First-principles data

Within r2SCAN+rVV10, Li2Ba3AgAs3 (lithium barium silver arsenide) (#187) is found to have a volume of 27.1 Å³ per atom. Within DFT-PBE, intermetallic Zr2MoTc3 (#194) is found to have a volume of 17.5 Å³ per atom. Within hybrid DFT (HSE06), SrMgSn2O6 (strontium magnesium tin oxide) (#146) is found to have a volume of 14.8 Å³ per atom. As2O3 (#9) was studied in r2SCAN+rVV10, where its volume equals 15.9 Å³ per atom. When As2O3 (P21/c) is measured, the volume is 15.41 Å³/atom (diffraction). intermetallic Zr3ReIn (#107) was studied in DFT (r2SCAN), where its volume equals 20.8 Å³ per atom. intermetallic K3YBi2 (#186) was studied in r2SCAN+rVV10, where its volume equals 41.0 Å³ per atom. Ba4Hg2P (P4/mmm) was studied in DFT (r2SCAN), where its volume equals 37.1 Å³ per atom. Within r2SCAN+rVV10, CsAgO (cesium silver oxide) (#139) is found to have a volume of 26.2 Å³ per atom. Measurements on it find a volume of 26.96 Å³/atom (diffraction). ScBr3 (P-31m) was studied in r2SCAN+D4, where its volume equals 30.8 Å³ per atom. Within DFT (r2SCAN), intermetallic ScPd6In (#225) is found to have a volume of 15.8 Å³ per atom. Hf5O7F6 (#51) was studied in hybrid DFT (HSE06), where its volume equals 13.7 Å³ per atom. Sr3GaSb3 (strontium gallium antimonide) (#12) was studied in DFT (r2SCAN), where its volume equals 34.3 Å³ per atom. Measurements on Sr3GaSb3 (P21/c) find a volume of 33.64 Å³/atom (diffraction). Within r2SCAN+rVV10, CaMgN (calcium magnesium nitride) (#166) is found to have a volume of 17.1 Å³ per atom. Within DFT-PBE, Cs2Pt3Te2Se2 (#42) is found to have a volume of 34.0 Å³ per atom. AlB2-type ZrB2 (P6/mmm) was studied in DFT (r2SCAN), where its volume equals 10.3 Å³ per atom. In the lab, ZrB2 (P6/mmm) shows a volume of 10.18 Å³/atom (diffraction). TaSbO4 (C2/c) was studied in r2SCAN+rVV10, where its volume equals 12.9 Å³ per atom. Measurements on TaSbO4 (Pnna) find a volume of 13.37 Å³/atom (diffraction). Within DFT (r2SCAN), Ba2N (barium nitride) (#162) is found to have a volume of 30.4 Å³ per atom. As measured, Ba2N (R-3m) has a volume of 35.03 Å³/atom (293 K, diffraction). AgHF2 (#123) was studied in r2SCAN+D4, where its volume equals 11.6 Å³ per atom. Within DFT-PBEsol, HfH (hafnium hydride) (#131) is found to have a volume of 12.1 Å³ per atom. LiBrF2 (#12) was studied in r2SCAN+rVV10, where its volume equals 13.9 Å³ per atom. CaCuSi (calcium copper silicide) (#194) was studied in DFT (r2SCAN), where its volume equals 20.1 Å³ per atom. Within r2SCAN+D4, AuSbTe (Pc) is found to have a volume of 29.3 Å³ per atom. Within DFT (r2SCAN), SrPd2H3 (strontium palladium hydride) (#71) (spin-restricted) is found to have a volume of 11.8 Å³ per atom. Within DFT (r2SCAN), ordered Mg0.2Hg0.4Cd0.4Te (#119) is found to have a volume of 35.0 Å³ per atom. Within DFT-PBEsol, AuInO2 (gold indium oxide) (#122) is found to have a volume of 16.1 Å³ per atom. Within rev-vdW-DF2, LuAsOI (#164) is found to have a volume of 23.4 Å³ per atom. Within DFT (r2SCAN), LaMgGeH (#187) is found to have a volume of 18.9 Å³ per atom. BiTaO4 (I41/a) was studied in DFT (r2SCAN), where its volume equals 13.4 Å³ per atom. Experimentally, BiTaO4 (Pnna) has a volume of 13.72 Å³/atom (diffraction). Na2SnBi (P4/mmm) was studied in r2SCAN+rVV10, where its volume equals 26.6 Å³ per atom. Within DFT (r2SCAN), intermetallic LiY2Ga3 (#156) is found to have a volume of 20.6 Å³ per atom. Within DFT (r2SCAN), K2Ag3BH4 (#156) is found to have a volume of 18.9 Å³ per atom. Within DFT (r2SCAN), Zr2WC2P (#156) is found to have a volume of 13.8 Å³ per atom.